Simulation summary

When a neutral K-on-Rb antisite in KRbSn2O3 in R-3m (28-atom cell) is calculated with PBEsol+D3, the calculated largest eigenvalue gap in the neighborhood of the Fermi level is 0.874 eV and the calculated E_gap (HOMO-LUMO) is 0.874 eV.

When Cl substituting for S (next to 3 Sn) in SnGeS2 in Pmn21 (1 in 16) is calculated with GGA-PBEsol, the calculated largest eigenvalue gap in the neighborhood of the Fermi level is 0.469 eV and the calculated E_gap (HOMO-LUMO) is 0.000 eV.

We ran HSE on a Cd_Zn center in Mg2ZnO3 in P-3m1, no. 164 (1 in 6) and found that its calculated largest eigenvalue gap in the neighborhood of the Fermi level is 3.751 eV and its calculated E_gap (HOMO-LUMO) is 3.751 eV.

When cobalt blue (CoAl2O4) is calculated with HSE, the calculated largest eigenvalue gap in the neighborhood of the Fermi level is 5.093 eV, the calculated E_gap (HOMO-LUMO) is 5.093 eV and the largest local magnetic moment (spin contribution) is 2.502 Bohr magnetons. In experiments on CoAl2O4 (Fd-3m), the ordered moment is 1.9 μB (spinel, for Co, 3 K, neutron powder diffraction). In experiments on CoAl2O4 (Fd-3m), the band gap is 3.9 eV (powder, nanostructure, diffuse reflectance).

We ran PBEsol+D3(BJ) on PbSnO3 in Cmcm and found that its calculated largest eigenvalue gap in the neighborhood of the Fermi level is 1.873 eV and its calculated E_gap (HOMO-LUMO) is 1.873 eV. In experiments on PbSnO3 (Fd-3m), the band gap is 2.8 eV (powder, UV-vis diffuse reflectance).

We ran HSE on a Te_Se center in ordered SnS1.5Se0.5 in Ima2, no. 46 (1 in 4) and found that its calculated largest eigenvalue gap in the neighborhood of the Fermi level is 1.099 eV and its calculated E_gap (HOMO-LUMO) is 1.099 eV.

When As substituting for S in beta-GaS in P63/mmc (1 in 16) is calculated with HSE, the calculated largest eigenvalue gap in the neighborhood of the Fermi level is 1.434 eV, the calculated E_gap (HOMO-LUMO) is 0.086 eV, the net spin magnetisation per cell is 0.997 Bohr magnetons and the largest local magnetic moment (spin contribution) is 0.239 Bohr magnetons. Experiment gives undoped GaS (P63/mmc) a band gap of 2.5 eV.

When a S_F center (next to 3 Ca, 6 F and 1 Pb) in Ca3PbF8 in Cmmm, no. 65 (1 in 16) is calculated with optB88-vdW, the calculated largest eigenvalue gap in the neighborhood of the Fermi level is 3.477 eV and the calculated E_gap (HOMO-LUMO) is 0.374 eV.

When Pb4S2SeTe in Cm, no. 8 is calculated with LDA, the calculated largest eigenvalue gap in the neighborhood of the Fermi level is 0.445 eV and the calculated E_gap (HOMO-LUMO) is 0.445 eV.

When a Pb_Li center in LiCNS in P63mc, no. 186 (1 in 8) is calculated with r²SCAN, the calculated largest eigenvalue gap in the neighborhood of the Fermi level is 2.658 eV and the calculated E_gap (HOMO-LUMO) is 0.000 eV.

When SnSi5C6 in Cm, no. 8 is calculated with SCAN, the calculated largest eigenvalue gap in the neighborhood of the Fermi level is 1.204 eV and the calculated E_gap (HOMO-LUMO) is 1.204 eV.

We ran GGA-PBEsol on a Sb_Sn center in SnMgO2 in P21/m, no. 11 (1 in 8) (remark: doubtful: the moment doesn't fit the electron count, so bands are partly filled on this k-mesh) and found that its calculated largest eigenvalue gap in the neighborhood of the Fermi level is 1.282 eV and its calculated E_gap (HOMO-LUMO) is 0.000 eV.

When a Sc_Ti center in GeTiO4 in P-421m, no. 113 (1 in 4) is calculated with r²SCAN, the calculated largest eigenvalue gap in the neighborhood of the Fermi level is 2.168 eV and the calculated E_gap (HOMO-LUMO) is 0.000 eV.

We ran LDA on a P_Ge center in ordered Ge0.1Si0.9 in R3m, no. 160 (1 in 4) and found that its calculated largest eigenvalue gap in the neighborhood of the Fermi level is 0.471 eV and its calculated E_gap (HOMO-LUMO) is 0.000 eV.

We ran GGA-PBEsol on an O_i^{0} center in In2GaPAs2 in P-4m2, no. 115 (24-atom cell) and found that its calculated largest eigenvalue gap in the neighborhood of the Fermi level is 0.210 eV and its calculated E_gap (HOMO-LUMO) is 0.210 eV.

We ran HSEsol on a neutral Se vacancy (site 2 of 3) in W2SSe3 in P3m1 (24-atom cell) and found that its calculated largest eigenvalue gap in the neighborhood of the Fermi level is 1.053 eV and its calculated E_gap (HOMO-LUMO) is 1.053 eV.

When a V_Bi^{0} center in Bi2GeO5 in Cmc21, no. 36 (32-atom cell) is calculated with r²SCAN, the calculated largest eigenvalue gap in the neighborhood of the Fermi level is 2.294 eV and the calculated E_gap (HOMO-LUMO) is 0.281 eV. When Bi2GeO5 (orthorhombic, Cmc21) is measured, the optical gap is 3.35 eV (powder, nanostructure, from absorption edge near 370 nm, nanosheet microflowers, UV-vis diffuse reflectance).

When ordered In0.5Ga0.5P in P3m1, no. 156 is calculated with HSE, the calculated largest eigenvalue gap in the neighborhood of the Fermi level is 1.576 eV and the calculated E_gap (HOMO-LUMO) is 1.576 eV. When In0.5Ga0.5P (alloy, F-43m) is measured, the band gap is 1.9 eV (295 K).

We ran GGA-PBE on a neutral Si-on-Mg antisite in Mg4SnSiO8 in F-43m (28-atom cell) (remark: doubtful: the moment doesn't fit the electron count, so bands are partly filled on this k-mesh) and found that its calculated largest eigenvalue gap in the neighborhood of the Fermi level is 1.616 eV and its calculated E_gap (HOMO-LUMO) is 0.000 eV.

We ran GGA-PBEsol on SiO2 in I41/amd and found that its calculated largest eigenvalue gap in the neighborhood of the Fermi level is 5.487 eV and its calculated E_gap (HOMO-LUMO) is 5.487 eV. As measured, SiO2 (amorphous, fused silica) has a band gap of 9.0 eV (298 K).

When a V_Mg^{0} center (site 2 of 2) in Mg2SnSiN4 in I-4, no. 82 (32-atom cell) is calculated with GGA-PBE, the calculated largest eigenvalue gap in the neighborhood of the Fermi level is 1.319 eV and the calculated E_gap (HOMO-LUMO) is 0.000 eV.

When MgCdZn2S4 in Pm is calculated with GGA-PBE, the calculated largest eigenvalue gap in the neighborhood of the Fermi level is 1.918 eV and the calculated E_gap (HOMO-LUMO) is 1.918 eV.

When a F_O center (next to 2 Ta and 1 Y) in YScTa2O8 in P2, no. 3 (12.5% F) is calculated with HSE, the calculated largest eigenvalue gap in the neighborhood of the Fermi level is 3.622 eV, the calculated E_gap (HOMO-LUMO) is 1.000 eV, the net spin magnetisation per cell is 1 Bohr magnetons and the largest local magnetic moment (spin contribution) is 0.332 Bohr magnetons.

When a Li_Na center in Na2O (sodium oxide) in Fm-3m, no. 225 (1 in 32) is calculated with HSE06@PBE, the calculated largest eigenvalue gap in the neighborhood of the Fermi level is 3.628 eV and the calculated E_gap (HOMO-LUMO) is 3.628 eV.